crystal  space group  case  method  remark  result  experiment
montroydite (HgO)  Pnma  -  PBE+D3(BJ)  -  V/N 17.2 Å3/atom  volume 16.07 Å³/atom (diffraction)
Ni3Zr4P8  P-4m2  -  SevenNet-l3i5 (machine-learned potential)  -  V/N 15.3 Å3/atom  -
Zr2GeSiO8  I-4  -  AM05  doubtful: it includes the strain energy of another functional's geometry  E_form -2.95 eV/atom  -
rutile TiO2  -  -  PET-OMat-S (machine-learned potential)  -  V/N 10.7 Å3/atom  volume 10.39 Å³/atom (diffraction)
ZnCoO2  R-3m  initial symmetry R-3m  PW91  not the ground state  DOS near E_F (about ±0.2 eV) 0.722 states/eV per atom; average Fermi velocity 1.221 10⁵ m/s; spin polarization P close to the Fermi level -99.85 %; largest single-site spin moment (m_max) 2.548 μB  -
MgZn5O6  R3  at 6 GPa  optB88-vdW  -  V/N 11.8 Å3/atom  -
Al2PAs  R3m  -  GFN1-xTB (tight binding)  -  V/N 21.4 Å3/atom  -
VNb4N5  P-6m2  biaxial ε_∥ = +2%, (0001) plane  PBEsol  -  calculated band-gap energy 0.00 eV  -
GaIn2P2Sb  P3m1  +3% shear, axes [0001] and [11-20]  PBE+D3(BJ)  -  ΔE vs. the undeformed cell 1.790 meV/atom; shear stress τ 0.706 GPa  -
Ti2CS2  I4/mmm  -  r²SCAN  -  DOS near E_F (about ±0.2 eV) 0.238 states/eV per atom  -
AlInCu2O4  P2/m  biaxial ε_∥ = -2.4%, (001) plane  PBE  -  hole effective mass (harmonic mean over directions) 1.099 m_e; ΔE vs. the undeformed cell 11.69 meV/atom; half-trace of the in-plane stress tensor (compression negative) -6.388 GPa  -
Zr3PbO4F6  Fm-3m  -  PET-OMAD-S (machine-learned potential)  -  V/N 11.5 Å3/atom  -
GaAl2In3N6  P31m  -  PET-OMat-S (machine-learned potential)  -  B_0 144 GPa  -
Ba3GeSe4  Pm-3m  lattice parameters set to Ba3GeS4 values  PBEsol  -  softest optical mode frequency at q = 0 (negative if unstable) -148.6 cm^-1  -
Sc3Lu2N5  Immm  -  PBEsol  -  V/N 11.9 Å3/atom  -
PbSb2O6  R-3m  -  MACE-MPA-0 (machine-learned potential)  -  Hill-averaged shear modulus G_H 60.60 GPa; E_VRH 151.8 GPa; Hill-averaged Poisson ratio 0.252; v_L (polycrystal) 4.957 km s⁻¹; polycrystalline transverse sound velocity 2.853 km s⁻¹; elastic-constant Debye temperature T_D 395.7 K  -
Zn3BeTe4  R3m  -  PBEsol  -  V/N 26.5 Å3/atom  -
stishovite (SiO2)  P42/mnm  at 5 GPa  rigid-ion Morse (force field)  -  Hill-averaged shear modulus G_H 155.9 GPa; E_VRH 403.3 GPa; elastic constant C11 499.2 GPa; elastic constant C12 158.3 GPa; elastic constant C13 260.8 GPa; elastic constant C33 624.4 GPa  SiO2 (P42/mnm) at ambient pressure: C12 199 GPa (single crystal, Brillouin scattering); SiO2 (stishovite (rutile structure), P42/mnm) at ambient pressure: C11 453 GPa (298 K), C13 203 GPa (298 K), C33 776 GPa (298 K); SiO2 (stishovite, P42/mnm): Young's modulus 536.16 GPa (298 K, isotropic aggregate average from single-crystal elastic constants); SiO2 (stishovite, P42/mnm) at ambient pressure: shear modulus 220 GPa (298 K, Voigt-Reuss-Hill average)
GeSi2N4  Cc  -0.8% uniaxial strain along [100]  mBJ  -  calculated band-gap energy 4.43 eV  -
TiSrO2Se  Pmm2  -  SevenNet-0 (machine-learned potential)  without LO-TO splitting  highest-frequency Γ mode without LO–TO splitting 794 cm^-1  -
AlNi2Ti2P  R3m  -  r²SCANh  -  calculated minimum direct band gap 0.883 eV  -
hexagonal Ag2O  P-3m1  +4.5% (0001) biaxial strain, out-of-plane dimension fixed  r²SCAN  without LO-TO splitting  highest-frequency Γ mode without LO–TO splitting 264 cm^-1  unstrained Ag2O (Pn-3m): highest zone-centre phonon 540 cm⁻¹ (powder, 300 K, far-infrared absorption)
cubic TiBaO3  Pm-3m  biaxial ε_∥ = +2.4%, (001) plane  SCAN  doubtful  hole effective mass (harmonic mean over directions) 1.229 m_e  -
CoFe2Mn  P-6m2  -  PBE  doubtful  calculated band-gap energy 0.00 eV  -
Ba3HfSn2O9  P4/mmm  -2% biaxial strain in the (001) plane  optB88-vdW  -  calculated band-gap energy 1.17 eV  -
Co3RuSi8  Cmmm  -  GFN1-xTB (tight binding)  without LO-TO splitting  highest-frequency Γ mode without LO–TO splitting 408 cm^-1  -
CeLaBr6  P-6  -  PBE+D3(BJ)+U  -  magnetic moment 0.12 μB per atom  -
PbK2IF6  Fm-3m  -  PET-MAD-S 1.6 (machine-learned potential)  without LO-TO splitting  highest-frequency Γ mode without LO–TO splitting 478 cm^-1  -
NaAg4Sb2  R-3m  -  PBE+D3(BJ)  -  DOS near E_F (about ±0.2 eV) 0.285 states/eV per atom  -
Ta2CuAl  Pmmm  -  PBE  doubtful: it includes the strain energy of another functional's geometry  E_form -0.05 eV/atom  -
SnSi3  P2_1/m  -  LDA  -  DOS near E_F (about ±0.4 eV) 0.124 states/eV per atom  -
orthorhombic CrNa2O4  -  -  PBE  doubtful  hole effective mass (harmonic mean over directions) 3.662 m_e  -